{"compound": "ZrRu3C", "space_group": "Pm-3m", "method": "HSE06 hybrid DFT", "remark": "without LO-TO splitting", "maximum zone-center phonon frequency (no LO-TO splitting) [1/cm]": 530}
{"compound": "Ga₂Ag₂SeSTe₂", "space_group": "P1, triclinic", "method": "r2SCAN meta-GGA", "remark": "without LO-TO splitting", "maximum zone-center phonon frequency (no LO-TO splitting) [1/cm]": 319}
{"compound": "BiAg₃S₄", "space_group": "I4̄2m, tetragonal", "method": "DFT (PBEsol)", "remark": "without LO-TO splitting", "maximum zone-center phonon frequency (no LO-TO splitting) [1/cm]": 261}
{"compound": "Al₃Ga₂As₅", "space_group": "Cm, monoclinic", "method": "SevenNet-0 (machine-learned potential)", "remark": "without LO-TO splitting", "maximum zone-center phonon frequency (no LO-TO splitting) [1/cm]": 320}
{"compound": "Sn₅Si₂C", "space_group": "P3m1, trigonal", "system": "at 8 GPa", "method": "PET-OMAD-S (machine-learned potential)", "remark": "without LO-TO splitting", "maximum zone-center phonon frequency (no LO-TO splitting) [1/cm]": 730}
{"compound": "Zn₃Be₃S₅Se", "space_group": "P3m1, trigonal", "method": "DFT (PBEsol)", "remark": "without LO-TO splitting", "maximum zone-center phonon frequency (no LO-TO splitting) [1/cm]": 621}
{"compound": "Al₂InB₂As₅", "space_group": "R3m, rhombohedral", "system": "+1.12% shear strain between [11-20] and [0001]", "method": "r2SCAN meta-GGA", "remark": "without LO-TO splitting", "maximum zone-center phonon frequency (no LO-TO splitting) [1/cm]": 621}
{"compound": "Mg₃Cd₂S₂Te₃", "space_group": "R3m, rhombohedral", "method": "PET-MAD-S 1.6 (machine-learned potential)", "remark": "without LO-TO splitting", "maximum zone-center phonon frequency (no LO-TO splitting) [1/cm]": 315}
{"compound": "rocksalt CdSe", "method": "DFT (PBEsol)", "remark": "without LO-TO splitting", "maximum zone-center phonon frequency (no LO-TO splitting) [1/cm]": 99, "experiment": "CdSe (wurtzite, P63mc): zone-centre TO phonon = 172 cm⁻¹ (single crystal, E1)"}
{"compound": "AlIn₃S₆", "space_group": "Cm, monoclinic", "system": "at 2 GPa", "method": "HSE06+D3", "remark": "without LO-TO splitting", "maximum zone-center phonon frequency (no LO-TO splitting) [1/cm]": 556}
{"compound": "CuPtLa₂P₂", "space_group": "P6̄m2, hexagonal", "method": "DFT (PBEsol)", "remark": "without LO-TO splitting", "maximum zone-center phonon frequency (no LO-TO splitting) [1/cm]": 320}
{"compound": "Ga₂Zn₂MgSr", "space_group": "P3̄m1, trigonal", "method": "DFT (PBEsol)", "remark": "without LO-TO splitting", "maximum zone-center phonon frequency (no LO-TO splitting) [1/cm]": 214}
{"compound": "TiPbO₃", "space_group": "P2₁/m, monoclinic", "system": "-3% biaxial strain in the (100) plane", "method": "r2SCAN meta-GGA", "remark": "without LO-TO splitting", "maximum zone-center phonon frequency (no LO-TO splitting) [1/cm]": 815, "experiment": "unstrained TiPbO3 (tetragonal, P4mm): highest zone-centre phonon = 794 cm⁻¹ (single crystal, A1(LO3) mode, Raman)"}
{"compound": "Al₂InAs₂P", "space_group": "P3m1, trigonal", "method": "DFT (PBEsol)", "remark": "without LO-TO splitting", "maximum zone-center phonon frequency (no LO-TO splitting) [1/cm]": 381}
{"compound": "CuIr₂Sc₃", "space_group": "P4/mmm, tetragonal", "method": "HISS", "remark": "without LO-TO splitting", "maximum zone-center phonon frequency (no LO-TO splitting) [1/cm]": 352}
{"compound": "Zn₃Hg₃Se₄Te₂", "space_group": "Cm, monoclinic", "system": "at 2 GPa", "method": "PET-OMat-S+D3(BJ) (machine-learned potential)", "remark": "without LO-TO splitting", "maximum zone-center phonon frequency (no LO-TO splitting) [1/cm]": 222}
{"compound": "Hf3S4Se2", "space_group": "P3m1", "method": "rVV10", "remark": "without LO-TO splitting", "maximum zone-center phonon frequency (no LO-TO splitting) [1/cm]": 312}
{"compound": "ZrRu2Zn", "space_group": "P4/mmm", "method": "SevenNet-0 (machine-learned potential)", "remark": "without LO-TO splitting", "maximum zone-center phonon frequency (no LO-TO splitting) [1/cm]": 191}
{"compound": "HfNiAs", "space_group": "P63/mmc", "method": "r2SCAN meta-GGA", "remark": "without LO-TO splitting", "maximum zone-center phonon frequency (no LO-TO splitting) [1/cm]": 342}
{"compound": "CuIrRu", "space_group": "P4/nmm, tetragonal", "method": "DFT (PBEsol)", "remark": "without LO-TO splitting", "maximum zone-center phonon frequency (no LO-TO splitting) [1/cm]": 250}
{"compound": "AlBSb2", "space_group": "Pmn21", "method": "DFT (PBEsol)", "remark": "without LO-TO splitting", "maximum zone-center phonon frequency (no LO-TO splitting) [1/cm]": 534}
{"compound": "Zn₂GeSiP₄", "space_group": "I4̄2m, tetragonal", "method": "DFT (PBEsol)", "remark": "without LO-TO splitting", "maximum zone-center phonon frequency (no LO-TO splitting) [1/cm]": 482}
{"compound": "CuRu₂W", "space_group": "Pmmm, orthorhombic", "method": "DFT (PBEsol)", "remark": "without LO-TO splitting", "maximum zone-center phonon frequency (no LO-TO splitting) [1/cm]": 240}
{"compound": "Pb₂Na₂S₃", "space_group": "C2/m, monoclinic", "system": "-0.75% uniaxial strain along [001]", "method": "r2SCAN meta-GGA", "remark": "without LO-TO splitting", "maximum zone-center phonon frequency (no LO-TO splitting) [1/cm]": 262}
{"compound": "MoZnO₄", "space_group": "P2₁/c, monoclinic", "system": "-0.5% biaxial strain in the (001) plane", "method": "r2SCAN meta-GGA", "remark": "without LO-TO splitting", "maximum zone-center phonon frequency (no LO-TO splitting) [1/cm]": 1010, "experiment": "unstrained MoZnO4 (P2/c): highest zone-centre phonon = 878 cm⁻¹ (powder, FT-Raman)"}
{"compound": "CoCu", "space_group": "Amm2", "method": "EAM (force field)", "remark": "without LO-TO splitting", "maximum zone-center phonon frequency (no LO-TO splitting) [1/cm]": 297}
{"compound": "NbRhCu4", "space_group": "F-43m", "system": "at 9 GPa", "method": "HSE06 hybrid DFT", "remark": "without LO-TO splitting", "maximum zone-center phonon frequency (no LO-TO splitting) [1/cm]": 410}
{"compound": "L12 Ni3Co", "space_group": "Pm-3m", "method": "PET-OMat-S (machine-learned potential)", "remark": "without LO-TO splitting", "maximum zone-center phonon frequency (no LO-TO splitting) [1/cm]": 275}
{"compound": "Pd₂PtZn", "space_group": "P4/mmm, tetragonal", "method": "DFT (PBEsol)", "remark": "without LO-TO splitting", "maximum zone-center phonon frequency (no LO-TO splitting) [1/cm]": 227}
{"compound": "BeRbK₃As₂", "space_group": "R3m, rhombohedral", "system": "on the lattice of K3RbBeP2", "method": "r2SCAN+D3(BJ)", "remark": "without LO-TO splitting", "maximum zone-center phonon frequency (no LO-TO splitting) [1/cm]": 832}
{"compound": "Sr4SSe3", "space_group": "Pmmm", "method": "r2SCAN+D3(BJ)", "remark": "without LO-TO splitting", "maximum zone-center phonon frequency (no LO-TO splitting) [1/cm]": 214}
{"compound": "GaAuMgSr", "space_group": "R3m, rhombohedral", "method": "MACE-MPA-0 (machine-learned potential)", "remark": "without LO-TO splitting", "maximum zone-center phonon frequency (no LO-TO splitting) [1/cm]": 218}